Computed values

Ba7LaMnNb15O48 (P1) / r²SCAN (remark: the magnetic order is undecided) / maximum atomic magnetic moment μ_max: 2.42 μB / volume magnetization μ_0M: 0.04 T / energy advantage of parallel spin alignment over the best alternative arrangement: 0.0 meV per magnetic atom
rhombohedral Ag3CrF6 (No. 167) / PBE0 (remark: the magnetic order is undecided) / maximum atomic magnetic moment μ_max: 2.43 μB / volume magnetization μ_0M: 0.23 T / energy advantage of parallel spin alignment over the best alternative arrangement: 0.0 meV per magnetic atom
orthorhombic Mn2CoSn (No. 44) / r²SCAN / maximum atomic magnetic moment μ_max: 3.71 μB / volume magnetization μ_0M: 0.00 T / magnitude of the spin polarization at the Fermi level: 0.00 % [observed: Mn2CoSn (F-43m): saturation moment per atom 0.745 μB (polycrystal, 5 K, SQUID)]
tetragonal KSc2Ta7C9 (No. 123) / r²SCAN (remark: the magnetic order is undecided) / maximum atomic magnetic moment μ_max: 0.12 μB / volume magnetization μ_0M: 0.03 T / magnitude of the spin polarization at the Fermi level: 17 %
La3CmW6O24 (P1) / r²SCAN (remark: the magnetic order is undecided) / maximum atomic magnetic moment μ_max: 6.45 μB / volume magnetization μ_0M: 0.16 T / energy advantage of parallel spin alignment over the best alternative arrangement: 0.0 meV per magnetic atom
cubic La (No. 213) / r2SCAN+rVV10 / maximum atomic magnetic moment μ_max: 0.12 μB / volume magnetization μ_0M: 0.04 T / magnitude of the spin polarization at the Fermi level: 7 % / energy advantage of parallel spin alignment over the best alternative arrangement: 28 meV per magnetic atom
hexagonal La3IrSb5 (No. 193) / r2SCAN+rVV10 (remark: the magnetic order is undecided) / maximum atomic magnetic moment μ_max: 0.29 μB / volume magnetization μ_0M: 0.02 T / magnitude of the spin polarization at the Fermi level: 4 % / energy advantage of parallel spin alignment over the best alternative arrangement: 1 meV per magnetic atom
orthorhombic FeTi3TaO10 (No. 43) / r2SCAN+U / maximum atomic magnetic moment μ_max: 3.99 μB / volume magnetization μ_0M: 0.00 T / energy advantage of parallel spin alignment over the best alternative arrangement: -1 meV per magnetic atom
monoclinic TlBa24N8F23 (No. 8) / r2SCANh (remark: the magnetic order is undecided) / maximum atomic magnetic moment μ_max: 0.47 μB / volume magnetization μ_0M: 0.02 T
tetragonal FePt2 (No. 139) / r²SCAN / maximum atomic magnetic moment μ_max: 3.34 μB / volume magnetization μ_0M: 1.05 T / magnitude of the spin polarization at the Fermi level: 41 % / energy advantage of parallel spin alignment over the best alternative arrangement: 14 meV per magnetic atom
Mn2TiO6 (P42/mnm) / r²SCAN / maximum atomic magnetic moment μ_max: 2.41 μB / volume magnetization μ_0M: 0.00 T / energy advantage of parallel spin alignment over the best alternative arrangement: -34 meV per magnetic atom
cubic Co2WAl (No. 225) / r²SCAN / maximum atomic magnetic moment μ_max: 1.37 μB / volume magnetization μ_0M: 0.68 T / magnitude of the spin polarization at the Fermi level: 88 % / energy advantage of parallel spin alignment over the best alternative arrangement: 101 meV per magnetic atom
monoclinic MnIn31As31Se (No. 8) / r2SCAN+rVV10 / maximum atomic magnetic moment μ_max: 4.16 μB / volume magnetization μ_0M: 0.00 T / energy advantage of parallel spin alignment over the best alternative arrangement: -2 meV per magnetic atom
MnFeAl2 (I4/mmm) / r²SCAN / maximum atomic magnetic moment μ_max: 3.24 μB / volume magnetization μ_0M: 0.00 T / magnitude of the spin polarization at the Fermi level: 0.00 % / energy advantage of parallel spin alignment over the best alternative arrangement: -30 meV per magnetic atom [observed: MnFeAl2 (alloy, Pm-3m): saturation moment per atom 0.44 μB (2 K, SQUID)]
tetragonal RbSr5Cr8P8 (No. 123) / r2SCAN+rVV10 / maximum atomic magnetic moment μ_max: 2.84 μB / volume magnetization μ_0M: 0.00 T / magnitude of the spin polarization at the Fermi level: 0.00 % / energy advantage of parallel spin alignment over the best alternative arrangement: -183 meV per magnetic atom
rhombohedral Mo2O3 (No. 167) / r2SCANh / maximum atomic magnetic moment μ_max: 0.95 μB / volume magnetization μ_0M: 0.00 T
Gd3O(CO3)3(OH) (P31c) / HSE06 (remark: the magnetic order is undecided) / maximum atomic magnetic moment μ_max: 6.82 μB / volume magnetization μ_0M: 0.00 T / energy advantage of parallel spin alignment over the best alternative arrangement: 0.0 meV per magnetic atom
triclinic Ba7Ir2O13 (No. 2) / r²SCAN / maximum atomic magnetic moment μ_max: 1.15 μB / volume magnetization μ_0M: 0.00 T / energy advantage of parallel spin alignment over the best alternative arrangement: -23.9 meV per magnetic atom
monoclinic Ag8Cd3MnSn4Te12SeS3 (No. 6) / r2SCAN+rVV10 / maximum atomic magnetic moment μ_max: 4.26 μB / volume magnetization μ_0M: 0.00 T / energy advantage of parallel spin alignment over the best alternative arrangement: -10 meV per magnetic atom
Zr5AgHg2 (P-4m2) / r²SCAN / maximum atomic magnetic moment μ_max: 0.70 μB / volume magnetization μ_0M: 0.20 T / magnitude of the spin polarization at the Fermi level: 8 %
orthorhombic Sn12Ge11OsO48 (No. 65) / B3LYP (remark: the magnetic order is undecided) / maximum atomic magnetic moment μ_max: 1.00 μB / volume magnetization μ_0M: 0.03 T
triclinic Sr3LaRu2Ta2O12 (No. 2) / r²SCAN (remark: the magnetic order is undecided) / maximum atomic magnetic moment μ_max: 0.43 μB / volume magnetization μ_0M: 0.05 T / magnitude of the spin polarization at the Fermi level: 99 % / energy advantage of parallel spin alignment over the best alternative arrangement: 0.5 meV per magnetic atom
monoclinic Gd2W4O15 (No. 14) / r2SCAN+rVV10 (remark: the magnetic order is undecided) / maximum atomic magnetic moment μ_max: 6.86 μB / volume magnetization μ_0M: 0.00 T / energy advantage of parallel spin alignment over the best alternative arrangement: 0.0 meV per magnetic atom
triclinic Ba5Ta24O63(BO3) (No. 1) / r²SCAN (remark: the magnetic order is undecided) / maximum atomic magnetic moment μ_max: 0.06 μB / volume magnetization μ_0M: 0.01 T / magnitude of the spin polarization at the Fermi level: 35 %